Simulation summary

SOGGA11 predicts that NiPd5GeSi2 (Amm2) has a volume of 14.6 Å³/atom.
CHGNet 0.3.0 (machine-learned potential) gives ordered Sn0.125Si0.875 (P3m1) (-2.4% uniaxial strain along [1-100]) a volume of 21.9 Å³/atom.
r2SCAN gives ordered CuIn0.5Ga0.5Se2 (I-4) a volume of 23.2 Å³/atom.
PET-OMAD-S (machine-learned potential) gives SrSn2Br5Cl (Cm) a volume of 32.5 Å³/atom.
PET-OMat-S (machine-learned potential) predicts that EuOH (R-3m) (-4.5% biaxial strain in the (0001) plane) has a volume of 13.2 Å³/atom.
r2SCAN gives MgAg2GeSe4 (I-4) (+1.6% uniaxial strain along [100]) a volume of 25.9 Å³/atom.
r²SCAN-L gives Sc3As2 (R-3m) a volume of 22.4 Å³/atom. When Sc3As2 (Pnma) is measured, the volume is 20.49 Å³/atom (diffraction).
HSE06 gives Au4CuSn3 (Pmm2) a volume of 21.5 Å³/atom.
r2SCAN predicts that Sc2MgO4 (R3m) has a volume of 12.1 Å³/atom.
HISS predicts that Ni2AuZn (C2/m) (remark: doubtful) has a volume of 13.8 Å³/atom.
rigid-ion Morse (force field) gives BaO (barium oxide) (P6_3/m) a volume of 35.1 Å³/atom.
PBEsol predicts that NbAuLi (Cmme) (at 9 GPa) has a volume of 14.6 Å³/atom.
HSE06 gives Ni3In2Sn (P6/mmm) a volume of 16.9 Å³/atom.
PBEsol gives Cd2Zn2SSe3 (Amm2) a volume of 24.2 Å³/atom.
PET-MAD-S 1.6 (machine-learned potential) gives ordered Cd0.5Zn0.5Se0.5Te0.5 (P3m1) (-4.5% biaxial strain in the (0001) plane) a volume of 26.9 Å³/atom.
r2SCAN predicts that BaSr2TiSn2O9 (P3m1) has a volume of 13.1 Å³/atom.
r2SCAN gives CdSn4S2Se3 (R3m) a volume of 35.0 Å³/atom.
PBEsol predicts that Ta3WCo2 (Fmm2) (-1.5% biaxial strain in the (001) plane) has a volume of 14.5 Å³/atom.
PET-OMat-S (machine-learned potential) gives TlBiS2 (R-3m) (at 0.5 GPa) a volume of 27.4 Å³/atom. In the lab, TlBiS2 (R-3m) at ambient pressure shows a volume of 26.59 Å³/atom (295 K, diffraction).
PET-MAD-S 1.6 (machine-learned potential) gives MgZn2S2Se (P3m1) a volume of 21.6 Å³/atom.
HSE06 predicts that WAuSe4 (P2/m) has a volume of 23.7 Å³/atom.
SevenNet-l3i5 (machine-learned potential) gives SnPbSi (P3m1) (remark: doubtful: it relaxed to a cell whose proportions differ from the given one's by over 8%) a volume of 33.3 Å³/atom.
r²SCAN+SOC gives HfAu4 (I4/m) (+1% uniaxial strain along [001]) a volume of 17.7 Å³/atom.
vdW-DF3-opt1 gives GaO (gallium monoxide) (Imm2) (-1% uniaxial strain along [010]) a volume of 15.1 Å³/atom.
r²SCAN+D3(BJ) predicts that alpha-tin (Fd-3m) (+4.5% biaxial strain in the (001) plane) has a volume of 36.4 Å³/atom. When unstrained Sn (Fd-3m) is measured, the volume is 34.19 Å³/atom (diffraction).
MACE-MPA-0 (machine-learned potential) gives NaBaSF (P4/nmm) (+1.2% uniaxial strain along [001]) a volume of 23.4 Å³/atom.
PBEsol0 predicts that MgCdHgSeTe2 (P1) has a volume of 31.2 Å³/atom.
r²SCAN+rVV10 predicts that Ge3C (P3m1) (-0.8% biaxial strain in the (10-10) plane) has a volume of 16.9 Å³/atom.
optB88-vdW predicts that MgGa2 (P6/mmm) has a volume of 18.9 Å³/atom. In the lab, MgGa2 (P63/mmc) shows a volume of 19.01 Å³/atom (diffraction).
r2SCAN predicts that Ta5W (P4/mmm) has a volume of 17.6 Å³/atom.
SevenNet-0 (machine-learned potential) gives BaZn2Sn3 (P6/mmm) a volume of 27.6 Å³/atom.
AM05 gives Cr4N (Cmmm) a volume of 10.1 Å³/atom.